Computed values

intermetallic SmPd2Ga2 (I4/mmm) by DFT-LDA -> a-axis length 4.058 angstrom, cell parameter along the c axis 10.82 angstrom, mass density 9.371 g/cm3, mean nearest-neighbor separation 2.614 angstrom, shortest bond length from Pd to its first coordination sphere 2.482 angstrom, longest Pd–X distance (X = first-shell neighbor) 2.482 angstrom; vs observed: a = 4.217, c = 10.414 Å (298 K, diffraction)
TaNbP2 (Pc), +1% biaxial strain in the (001) plane by PET-OMat-S+D3(BJ) (machine-learned potential) -> strain energy per atom 4.070 meV atom⁻¹, average in-plane stress (tensile positive) 4.023 GPa
Cs2RbTaO8 (I-42m) by DFT (PBE) -> theoretical Eg 3.68 eV
intermetallic NiCuAl2 (P4/mmm), (100) in-plane biaxial strain of +1% by DFT (PBEsol) -> frequency of the lowest Γ-point optical mode (negative values denote imaginary frequencies) 147.7 cm-1
CuAlC2O6 (R-3), (0001) in-plane biaxial strain of +1.5%, no out-of-plane cell relaxation by DFT (PBEsol) (remark: without LO-TO splitting) -> highest phonon wavenumber at q = 0 (without LO–TO splitting) 1396 cm-1
CuCr2S4 (copper chromium sulfide) (C2/m) by SevenNet-0 (machine-learned potential) (remark: not the ground state) -> E − E(I41/amd) 121.6 meV atom⁻¹
ZrSnTe4 (zirconium tin telluride) (P2/m), uniaxial [001] strain of +1% by PBE+D3(BJ) -> longest Te–X distance (X = first-shell neighbor) 3.060 angstrom, average Poisson strain -0.354 %
beta-GaSe (P63/mmc) by rSCAN -> theoretical Eg 1.31 eV; vs observed: band gap 2.0 eV
CuZnSn2O6 (copper zinc tin oxide) (R3) by SevenNet-0 (machine-learned potential) -> volume per atom 11.8 A^3/atom
Al3GaO6 (R-3) by DFT (PBEsol) (remark: doubtful: it includes the strain energy of another functional's geometry) -> relative energy vs. R3 ordering 1.610 meV atom⁻¹
ordered NaCl0.8Br0.2 (R-3m), (0001) in-plane biaxial strain of -2.25% by AM05 -> theoretical Eg (direct) 4.251 eV
ordered Ta0.25Nb0.75P (C2), uniaxial [100] strain of +2% by DFT (PBEsol) (remark: doubtful: the gap is so narrow that the bands may be crossed or inverted) -> theoretical Eg 0.02 eV
ordered ScSe0.75S0.25 (Pm-3m) by DFT (PBE) -> mass density 4.693 g/cm3, mean nearest-neighbor separation 2.708 angstrom, a-axis length 5.415 angstrom, average Sc-site bond length (6 nearest neighbors) 2.708 angstrom
ordered W0.25Mo0.75S2 (Cm), uniaxial [001] strain of +1.5% by r2SCAN+D3(BJ)-ATM -> frequency of the lowest Γ-point optical mode (negative values denote imaginary frequencies) 26.95 cm-1
Ga4As2N3Sb3 (Cm) by PET-MAD-S 1.6 (machine-learned potential) (remark: without LO-TO splitting) -> highest phonon wavenumber at q = 0 (without LO–TO splitting) 732 cm-1
ordered Ge1.5Si1.5N4 (Imm2), (001) in-plane biaxial strain of +3% by HSE06@PBE -> theoretical Eg 3.15 eV
HfSTe (P-3m1) by rev-vdW-DF2 -> theoretical Eg 0.00 eV
RuCoNiSi6 (ruthenium cobalt nickel silicide) (P3m1), (0001) in-plane biaxial strain of +3%, no out-of-plane cell relaxation by DFT (PBEsol) -> theoretical Eg 0.00 eV
monoclinic Ag2Te, (001) in-plane biaxial strain of +1.5%, no out-of-plane cell relaxation by SevenNet-l3i5 (machine-learned potential) -> strain energy per atom 3.843 meV atom⁻¹, average in-plane stress (tensile positive) 1.659 GPa
ordered CdS0.75Se0.25 (P3m1), (0001) in-plane biaxial strain of -0.5% by DFT (PBE) -> volume per atom 26.9 A^3/atom
BeZnO2 (beryllium zinc oxide) (I-42d) by DFT (PBE) -> a-axis length 4.306 angstrom, cell parameter along the c axis 8.028 angstrom, mass density 4.748 g/cm3, mean nearest-neighbor separation 1.756 angstrom
Cu2CdWO4 (copper cadmium tungsten oxide) (I4mm), P = 4 GPa by DFT (PBEsol) -> a-axis length 5.530 angstrom, cell parameter along the c axis 7.582 angstrom, mass density 6.981 g/cm3, mean nearest-neighbor separation 1.983 angstrom, shortest bond length from W to its first coordination sphere 1.884 angstrom, longest W–X distance (X = first-shell neighbor) 1.884 angstrom
SiGe2N4 (P21/m), applied [001]–[010] shear of +1.5% by DFT (PBE) -> mean nearest-neighbor separation 1.788 angstrom, shortest bond length from N to its first coordination sphere 1.739 angstrom, longest N–X distance (X = first-shell neighbor) 1.871 angstrom
hcp Cd (P63/mmc) by DFT (PBEsol) -> frequency of the lowest Γ-point optical mode (negative values denote imaginary frequencies) 36.45 cm-1
La2RuAlO6 (lanthanum ruthenium aluminum oxide) (P4/mmm) by DFT (PBE) -> mass density 7.068 g/cm3, mean nearest-neighbor separation 2.066 angstrom, a-axis length 5.542 angstrom, cell parameter along the c axis 3.839 angstrom, average Ru-site bond length (6 nearest neighbors) 1.997 angstrom
B2 TiRu (Pm-3m), -1.6% biaxial strain in the (110) plane by r2SCAN meta-GGA -> electronic DOS in a window of about ±0.2 eV centered on the Fermi energy 0.240 states/eV per atom, mean magnitude of the group velocity on the Fermi surface 6.881 10⁵ m/s, strain energy per atom 9.693 meV atom⁻¹, average in-plane stress (tensile positive) -7.048 GPa
InGa3Al2P6 (indium gallium aluminum phosphide) (P-4m2) by DFT (PBE) (remark: doubtful: it includes the strain energy of another functional's geometry) -> formation enthalpy -0.47 eV atom⁻¹
layered LiNbO2 by DFT (PBEsol) (remark: doubtful) -> effective mass of electrons 1.68 m_e
intermetallic TiTaCoAl3 (Amm2) by r2SCAN meta-GGA -> electronic DOS in a window of about ±0.2 eV centered on the Fermi energy 0.502 states/eV per atom, spin polarisation near the Fermi level -29.69 %, largest local spin magnetic moment μ_spin 1.550 Bohr magnetons
ordered NiGe0.5Si0.5 (Pmn21), uniaxial [010] strain of -1% by DFT (PBEsol) -> electronic DOS in a window of about ±0.2 eV centered on the Fermi energy 0.281 states/eV per atom, strain energy per atom 0.806 meV atom⁻¹, uniaxial stress (tension positive) -1.810 GPa
NaBiS2 (sodium bismuth sulfide) (Cmmm) by DFT (PBEsol) -> effective mass of electrons 0.14 m_e
SnSeTe, free-standing 2D crystal by DFT (PBE) -> mean nearest-neighbor separation 2.900 angstrom, out-of-plane distance between the outermost atoms 4.066 angstrom, a-axis length 3.749 angstrom, average Sn-site bond length (6 nearest neighbors) 2.981 angstrom